{"compound": "Mg2Cd2Hg2TeS5", "space_group": "C2", "system": "+1.5% uniaxial strain along [010]", "method": "EV93", "theoretical energy gap [eV]": 1.28}
{"compound": "lanthanum oxide (La2O3)", "space_group": "R-3c", "method": "SCAN+rVV10", "theoretical energy gap [eV]": 4.15, "expt.": "La2O3 (P-3m1): band gap 5.4 eV"}
{"compound": "K2AuCl4", "space_group": "P4/mmm", "method": "optB88-vdW", "remark": "doubtful: a missing or small moment may come from starting with too little spin, or none", "theoretical energy gap [eV]": 0.00}
{"compound": "Ti4PdHg", "space_group": "P4/mmm", "system": "on the lattice of Zr4PdHg", "method": "TM", "theoretical energy gap [eV]": 0.00}
{"compound": "InGa2Al3As6", "space_group": "Pmm2", "method": "DFT-HSE06", "theoretical energy gap [eV]": 1.64}
{"compound": "Ca2SnS3", "space_group": "Immm", "method": "DFT-HSE06", "theoretical energy gap [eV]": 1.95}
{"compound": "Fe3GaN", "space_group": "Pm-3m", "method": "DFT-r2SCAN", "theoretical energy gap [eV]": 0.00}
{"compound": "Mg3SSe2", "space_group": "Immm", "method": "Hartree-Fock", "theoretical energy gap [eV]": 8.97}
{"compound": "Al3BN2As2", "space_group": "P3m1", "method": "DFT-r2SCAN", "theoretical energy gap [eV]": 0.00}
{"compound": "wurtzite cadmium telluride", "system": "+1% biaxial strain in the (11-20) plane", "method": "DFT-HSE06", "theoretical energy gap [eV]": 1.44, "expt.": "CdTe (P63mc): band gap 1.47 eV (film, UV-Vis absorption)"}
{"compound": "silver gallium telluride (AgGaTe2)", "space_group": "I-42d", "system": "-1.5% uniaxial strain along [110]", "method": "DFT-HSE06", "theoretical energy gap [eV]": 1.22, "expt.": "unstrained AgGaTe2 (chalcopyrite, I-42d): band gap 1.32 eV (300 K)"}
{"compound": "BaLaCd2Sn2", "space_group": "P-3m1", "system": "on the lattice of BaLaAu2Sn2", "method": "DFT-HSE06", "theoretical energy gap [eV]": 0.00}
{"compound": "MgAu2Sn", "space_group": "P4/mmm", "method": "rev-vdW-DF2", "theoretical energy gap [eV]": 0.00}
{"compound": "hafnium triselenide (HfSe3)", "space_group": "P2_1/m", "system": "+2.25% shear strain between [100] and [010]", "method": "HSE06+D3(BJ)", "theoretical energy gap [eV]": 0.54, "expt.": "unstrained HfSe3 (ZrSe3 type, P21/m): optical gap 1.02 eV (diffuse reflectance spectroscopy)"}
{"compound": "ScCuSi", "space_group": "P6_3/mmc", "system": "+1.6% biaxial strain in the (0001) plane, other dimensions held", "method": "DFT-HSE06", "theoretical energy gap [eV]": 0.00}
{"compound": "α-germanium selenide", "method": "evGW@r2SCAN", "theoretical energy gap [eV]": 1.38, "expt.": "band gap 1.13 eV (single crystal, room-temperature absorption)"}